Simulation summary

compound, space group, case, functional, volume [Å³/atom], measured
Na2NiPdO4, No. 10, -, r2SCAN+U, 11, -
ZnInON, No. 156, -, DFT (r2SCAN), 14, -
Ag2HgO2, P41212, -, r2SCAN+rVV10, 16, volume = 16.05 Å³/atom (diffraction)
RbSb(BO3)2, R-3m, -, DFT (r2SCAN), 13, "RbSb(BO3)2 (Cc): volume = 12.67 Å³/atom (293 K, diffraction)"
ordered Na0.2Li0.8F, No. 12, -, DFT-PBE, 9, -
Pm2Ac2AsS2F2, No. 166, -, r2SCAN+rVV10, 23, -
Ta2CS2, P3m1, -, r2SCAN+rVV10, 16, -
C2H4B6O7, No. 5, -, DFT-PBE, 25, -
Mg5Au5Sn7, No. 160, -, DFT (r2SCAN), 24, -
PdAlO2, No. 166, -, DFT (r2SCAN), 10, -
K2BaTiS4, I-42m, -, r2SCAN+rVV10, 27, -
CeB2C, R-3m, -, DFT (r2SCAN), 12, volume = 11.85 Å³/atom (diffraction)
Ca4LaC2, No. 139, -, DFT (r2SCAN), 32, -
Ca3BiS3Br3, No. 166, -, r2SCAN+rVV10, 28, -
silicon carbide (SiC), No. 39, -, DFT-PBE, 11, SiC (R3m): volume = 10.33 Å³/atom (diffraction)
Sr2NiPoO6, No. 225, -, r2SCAN+U, 13, -
Hg2PtO4, No. 55, without spin polarization, r2SCAN+D4, 13, -
BaMgSn, P4/nmm, -, DFT-PBE, 34, -
Ir3HgB2, No. 191, -, DFT (r2SCAN), 13, -
IrTe2, Pa-3, -, DFT-PBE, 23, "IrTe2 (C2): volume = 23.77 Å³/atom (100 K, diffraction)"
RbCr2O4, No. 11, -, DFT-PBE, 14, -
CsOsTeO6, P4122, -, r2SCAN+rVV10, 15, -
MnCu4In, No. 216, -, DFT (r2SCAN), 14, -
Er3Ir11B4, No. 65, -, DFT-PBE, 15, -
A-site-ordered perovskite HoCu3Fe4O12, No. 204, -, r2SCAN+U, 10, "volume = 9.78 Å³/atom (300 K, diffraction)"
nickel carbonate (NiCO3), No. 182, -, r2SCAN+U, 9, NiCO3 (R-3c): volume = 8.98 Å³/atom (diffraction)
alpha-SrCr2O4, -, -, r2SCAN+U, 13, volume = 12.51 Å³/atom (diffraction)
EuNbB4, No. 191, -, DFT (r2SCAN), 11, -
alpha-chromia, -, -, r2SCAN+rVV10, 10, volume = 9.66 Å³/atom (diffraction)
Li5Fe3Si2O10, P-1, -, r2SCAN+U, 9, -
(H3O)2Sr(SO4)2, No. 167, -, r2SCAN+rVV10, 10, -
K2CuTaSe4, No. 111, -, hybrid DFT (HSE06), 47, "K2CuTaSe4 (Fddd): volume = 28.92 Å³/atom (293 K, diffraction)"